[r2SCAN meta-GGA] SrCa7Pd2 in Fm-3m: smallest principal plasma frequency ħω_p = 3.30 eV, solar-weighted absorptance of a planar surface = 29 %, negative of the ratio of the real to the imaginary part of the permittivity at 633 nm = 1.37, reflectivity at 633 nm = 70 %, visible light transmission (VLT) at 10 nm film thickness = 57 %, reflectivity difference ΔR between polarisations at λ = 633 nm = 0 points
[r²SCAN+rVV10] monoclinic Hg₃Zn₂P₂O₈ in P2₁/c: density = 6.78 g/cm^3, ΔE vs. competing phases = -2 meV per atom, E_coh per atom = 4.09 eV atom⁻¹
[r²SCAN+rVV10] tetragonal BiPb₃Pt in P4₂/mnm: ΔHf = -0.16 eV atom⁻¹
[HSE06 hybrid DFT] Dion–Jacobson perovskite Nb₃Sr₂RbO₁₀: calculated minimum direct energy gap = 3.44 eV, density = 4.94 g/cm^3, ΔE vs. competing phases = -2 meV per atom
[r2SCAN meta-GGA] triclinic Y₂MoO₁₂Se₃ in P1̄: magnetization M = 0.00 μB/atom
[r²SCAN+rVV10] monoclinic Ba₂TcO₄CN in Cm: ΔHf = -1.90 eV atom⁻¹
[an independent-particle absorption spectrum (r²SCAN, shifted to HSE06's gap)] triclinic MoNbKO₆ in P1: Δn(589 nm) = 0.168, refractive index at 589 nm = 2.31, calculated blueshift of the optical absorption onset from the electronic band gap = 0.52 eV
[r²SCAN+rVV10] trigonal NaKSbF₇ in P3: calculated electronic band gap = 4.01 eV
[r²SCAN+rVV10] hexagonal Ba₂Li₃NaAs₃ in P6̄2m: density = 3.91 g/cm^3, ΔE vs. competing phases = 156 meV per atom, E_coh per atom = 3.06 eV atom⁻¹, Fermi-level density of states = 0.44 per eV per atom
[r²SCAN+rVV10] stannite-type ZnCu₂SiTe₄: average electron effective mass = 0.23 mₑ
[at 1064 nm, r²SCAN carried to HSE06's gap by Miller's rule] CsPb(CO3)F in P-6m2: largest second-harmonic d coefficient for all-parallel polarisations at a fundamental wavelength of 1064 nm = 7.07 pm/V, orientationally averaged second-order non-linear coefficient d for a 1064 nm pump = 4.88 pm/V, phase-matched figure of merit d_eff²/n³ at 1064 nm = 6.074 pm²/V², effective nonlinear optical coefficient at 1064 nm maximized over phase-matching directions = 5.85 pm/V
[r2SCAN meta-GGA] tetragonal rubidium triborate in P4₁: average volume per atom = 14.3 A^3/atom; vs experiment: RbB3O5 (P212121): volume 12.39 Å³/atom (diffraction)
[isotropic Eliashberg theory in PBEsol] cubic Laves phase Mg₂Th: superconducting critical temperature Tc from the isotropic Eliashberg equations = 1.3 K
[r²SCAN, from the Fermi surface] BeTa2Se2 in P-3m1: mean free-carrier plasma frequency ωpl = 2.72 eV
[r2SCAN meta-GGA] orthorhombic AlRu₂B₂ in Cmmm, ISPIN = 1: average volume per atom = 10.5 A^3/atom
[r²SCAN+rVV10] orthorhombic SnNaRbF₆ in Pbcn: static k value = 6.0